Benchmark for C14H9I (Pnma)

Volume. Calculations give 11.09 Å³/atom with r2SCAN+D3(BJ), 11.07 Å³/atom with HSE06+D3(BJ), 11.21 Å³/atom with r2SCAN+D4+SOC, 10.4 Å³/atom with PET-OMAD-S+D3(BJ) (machine-learned potential), 11.04 Å³/atom with rVV10, 10.68 Å³/atom with vdW-DF3-opt1 and 11.77 Å³/atom with vdW-DF2. In the lab it is 11.48 Å³/atom (293 K, diffraction).